MS0 gives orthorhombic BaAu$_2$SiSe$_4$ [I222, orthorhombic] an electron band mass of 0.29 m_e.
DFT (PBEsol) gives tetragonal intermetallic V$_5$Mo$_2$ [I4/mmm, tetragonal] a lowest zone-center optical phonon frequency (negative if imaginary) of 65.55 cm^-1.
PBE0-1/3 predicts that C3H6O [P21/c] (at 1.5 GPa) has a calculated energy band gap of 6.93 eV.
SevenNet-l3i5 (machine-learned potential) predicts that orthorhombic barium gallium oxide (Ba$_7$Ga$_3$O$_2$) [Cmmm, orthorhombic] has a Voigt–Reuss–Hill shear modulus of 9.57 GPa, a Young's modulus (Voigt–Reuss–Hill average) of 25.92 GPa, a VRH Poisson's ratio of 0.354, a polycrystalline longitudinal elastic wave velocity v$_l$ of 2.902 km s⁻¹, a polycrystalline shear wave velocity of 1.379 km s⁻¹ and a θ$_D$ from elastic constants of 143.9 K.
DFT (PBEsol) gives tetragonal Hg$_2$GeTe$_4$ [I-4, tetragonal] (-3% biaxial strain parallel to (100)) an energy relative to the unstrained structure of 7.862 meV/atom and a mean in-plane stress (negative in compression) of -1.377 GPa.
rVV10 gives monoclinic C$_{16}$H$_{10}$ZnN$_4$S$_4$ [C2, monoclinic] (+2% biaxial strain parallel to (010), zero out-of-plane strain) a direction-averaged hole mass m$_h$ (harmonic mean) of 4.295 m_e, an energy relative to the unstrained structure of 0.842 meV/atom and a mean in-plane stress (negative in compression) of 0.504 GPa.
DFT (PBEsol) predicts that tetragonal intermetallic Co$_4$Rh [I4/m, tetragonal] (at a pressure of 16 GPa) has a magnetization M of 1.31 Bohr magnetons per atom.
DFT (PBEsol) gives Ag5In2 [P-1] a formation energy per atom of -0.05 eV atom⁻¹.
MACE-MPA-0 (machine-learned potential) gives tetragonal intermetallic Cu$_5$Zn$_2$Ga [I4/mmm, tetragonal] a lowest zone-center optical phonon frequency (negative if imaginary) of 109.4 cm^-1.
hybrid DFT (HSE06) predicts that orthorhombic intermetallic NiCu$_2$Al$_4$ [Cmmm, orthorhombic] (remark: doubtful: the k-mesh, or the interpolation on it, may be too coarse) has a Voigt–Reuss–Hill shear modulus of 84.55 GPa and a Young's modulus (Voigt–Reuss–Hill average) of 206.8 GPa.
r²SCAN+D3(BJ) predicts that monoclinic C$_{28}$H$_{14}$O$_6$ [P2$_1$/c, monoclinic] (at a pressure of 8 GPa) has an electron band mass of 1.57 m_e.
DFT (r2SCAN) predicts that Pb3SnS4 [Cmmm] (at 6 GPa) has a cell length a of 8.160 Å, a b-axis lattice constant of 11.53 Å, a cell parameter along the c axis of 4.074 Å, a crystallographic density D$_x$ of 7.528 g/cm^3, a mean nearest-neighbour distance of 2.862 Å and a shortest bond length from S to its first coordination sphere of 2.842 Å.
vdW-DF-C09 predicts that AlB6N7 [R3] has a calculated energy band gap of 3.93 eV.
WC predicts that orthorhombic magnesium platinum boride (Mg$_2$Pt$_4$B) [Cmmm, orthorhombic] (at a pressure of 6 GPa) has a DOS near E$_F$ (about ±0.2 eV) of 0.292 states/eV per atom.
QSGW predicts that hexagonal LiO [P63/mmc] has a calculated energy band gap of 7.44 eV. In experiments on it, the optical gap is 3.0 eV (powder, 295 K, UV/Vis diffuse reflectance).
DSH gives triclinic C$_{12}$H$_{12}$N$_2$Po$_2$ [P-1, triclinic] a calculated smallest valence-to-conduction band gap at the same k-point of 2.487 eV.
SG4 predicts that cubic silver bismuth selenide (Ag$_3$BiSe$_4$) [P-43m, cubic] has a cell volume per atom of 27.3 Å^3/atom.
DFT (PBEsol) predicts that hexagonal intermetallic Nb$_2$PtAl$_3$ [P6$_3$/mmc, hexagonal] has a DOS near E$_F$ (about ±0.4 eV) of 0.425 states/eV per atom.
SevenNet-0 (machine-learned potential) gives monoclinic Li$_2$Ga$_2$O$_3$Te [C2, monoclinic] a cell volume per atom of 18.0 Å^3/atom.
evGW@r²SCAN predicts that GeBiSe3 [R-3] has a calculated energy band gap of 1.31 eV.
DFT (r2SCAN) gives rhombohedral Lu$_6$UO$_{12}$ (remark: doubtful: it includes the strain energy of another functional's geometry) a formation energy per atom of -3.84 eV atom⁻¹.
DFT (PBEsol) predicts that Co2Pt4AuCu [P4mm] (-3% biaxial strain in the (110) plane) has a cell length a of 2.728 Å, a cell parameter along the c axis of 14.51 Å, a crystallographic density D$_x$ of 17.85 g/cm^3, a mean nearest-neighbour distance of 2.548 Å, a shortest bond length from Au to its first coordination sphere of 2.728 Å and a largest Au–ligand distance in the first coordination shell of 2.891 Å.
DFT (r2SCAN) gives rhombohedral titanium boride (TiB$_3$) [R-3m, rhombohedral] a calculated energy band gap of 0.00 eV.
DFT (r2SCAN) predicts that Cu2ZnGa2S5 [Cm] has an electron band mass of 0.18 m_e.
B3LYP gives triclinic PSiF$_7$ [P-1, triclinic] a calculated energy band gap of 5.53 eV.
hybrid DFT (HSE06) gives Gd2S3-type yttrium(III) oxide (uniaxial strain ∥ [010]: -3%) a cell length a of 5.988 Å, a b-axis lattice constant of 3.205 Å, a cell parameter along the c axis of 13.05 Å, a crystallographic density D$_x$ of 5.986 g/cm^3, a mean nearest-neighbour distance of 2.241 Å and a shortest bond length from O to its first coordination sphere of 2.190 Å. Measurements on unstrained Y2O3 (Ia-3) find a density of 5.01 g/cm³ (theoretical density).
PET-OMat-S (machine-learned potential) gives monoclinic Y$_2$TiMoCSi$_2$ [Cm, monoclinic] a lowest zone-center optical phonon frequency (negative if imaginary) of 135.0 cm^-1.
rev-vdW-DF2 predicts that monoclinic HfZr$_2$S$_2$Te$_4$ [Cm, monoclinic] has a cell volume per atom of 27.8 Å^3/atom.
DFT (r2SCAN) gives tetragonal scandium indium gallium nitride (Sc$_4$In$_2$GaN$_7$) [I4mm, tetragonal] an electron band mass of 0.30 m_e.
DFT (PBEsol) gives Tl2GeSe3 [P-1] an electron band mass of 0.31 m_e.
DFT (r2SCAN) predicts that MgY2Ag [Ima2] has a cell volume per atom of 25.9 Å^3/atom.
r²SCAN+rVV10 gives ZrSnTeS2Se [Cm] a formation energy per atom of -0.92 eV atom⁻¹.